First-principles data

Within DFT (r2SCAN), trigonal CuGe<sub>4</sub> (space group P3<sub>1</sub>21) is found to have an average volume per atom of 18.0 Å³ per atom.

orthorhombic AlCuNi (space group Imma) was studied in EAM (force field), where its average volume per atom equals 13.8 Å³ per atom.

Within OFR2, PtVNb2 (space group P42/mmc) (no spin) is found to have an average volume per atom of 15.9 Å³ per atom.

Within PET-OMAD-S+D3(BJ) (machine-learned potential), monoclinic C<sub>6</sub>H<sub>7</sub>N<sub>3</sub>OS (space group P2<sub>1</sub>/c) (4 GPa) (remark: doubtful: it relaxed to a cell whose proportions differ from the given one's by over 8%) is found to have an average volume per atom of 8.3 Å³ per atom. Experiment gives C6H7N3OS (P21/c) at ambient pressure a volume of 10.88 Å³/atom (293 K, diffraction).

BaS6 (space group C2/c) was studied in SOGGA, where its average volume per atom equals 24.9 Å³ per atom.

SrMn2N3 (space group Cmcm) was studied in PET-OMat-S (machine-learned potential), where its average volume per atom equals 14.0 Å³ per atom.

orthorhombic Ni<sub>2</sub>N (dinickel nitride) (space group Pbcn) was studied in DFT (r2SCAN), where its average volume per atom equals 9.4 Å³ per atom.

Within LAK, cubic SnCo<sub>7</sub> (space group Fm-3m) (ε_[110] = +2.4%, uniaxial) (remark: doubtful) is found to have an average volume per atom of 13.0 Å³ per atom.

Within PET-OMat-S (machine-learned potential), orthorhombic Al<sub>8</sub>N<sub>2</sub>P<sub>4</sub>SbAs (space group Fmm2) (ε_[001] = +1.5%, uniaxial) is found to have an average volume per atom of 18.9 Å³ per atom.

Zn3CdGa2N2O4 (space group P1) (+0.75% uniaxial strain along [100]) was studied in DFT-PBEsol, where its average volume per atom equals 12.4 Å³ per atom.

monoclinic HgCd<sub>5</sub>O<sub>6</sub> (space group C2/m) was studied in optB88-vdW, where its average volume per atom equals 13.5 Å³ per atom.

Within DFT-PBEsol, HfTiCu (space group P4/nmm) (+1.5% biaxial strain in the (110) plane) is found to have an average volume per atom of 16.6 Å³ per atom.

Within PBE+U, triclinic Ni<sub>5</sub>Na<sub>2</sub>Ge<sub>4</sub>O<sub>14</sub> (space group P-1) is found to have an average volume per atom of 12.7 Å³ per atom.

hexagonal PdTiS<sub>2</sub> (space group P-6m2) was studied in DFT (r2SCAN), where its average volume per atom equals 18.0 Å³ per atom.

rhombohedral Zr<sub>3</sub>PO (space group R-3) (ordered R-3 structure with 62% unlike-atom pairs) was studied in DFT (r2SCAN), where its average volume per atom equals 17.5 Å³ per atom.

Mg2Fe2Ge2N (space group C2/m) (+1.5% biaxial strain in the (010) plane) was studied in PET-MAD-S 1.6 (machine-learned potential), where its average volume per atom equals 14.2 Å³ per atom.

rhombohedral Ni<sub>4</sub>Ti (space group R-3m) was studied in DFT-PBEsol, where its average volume per atom equals 11.3 Å³ per atom.

Ti2Co3Ni2Al3 (space group P4mm) (at 8 GPa) was studied in PET-OMat-S (machine-learned potential), where its average volume per atom equals 11.9 Å³ per atom.

Within PET-OMat-S (machine-learned potential), Sr2CuZn2Sb3 (space group P63/mmc) (at 0.5 GPa) is found to have an average volume per atom of 27.0 Å³ per atom.

orthorhombic ZnAg<sub>9</sub> (space group Pmmm) was studied in DFT-PBEsol, where its average volume per atom equals 16.4 Å³ per atom.

Hf3ZrN4 (space group Pm-3m) was studied in DFT (r2SCAN), where its average volume per atom equals 11.6 Å³ per atom.

Within DFT-PBEsol, Mn2Fe3Pt2Ni3 (space group P4/mmm) (remark: not the ground state) is found to have an average volume per atom of 12.2 Å³ per atom.

hexagonal PdFeS<sub>2</sub> (space group P-6m2) (16 GPa) was studied in PET-OMat-S (machine-learned potential), where its average volume per atom equals 13.7 Å³ per atom.

Pd3FePt4 (space group P4/mmm) was studied in DFT (r2SCAN), where its average volume per atom equals 14.8 Å³ per atom.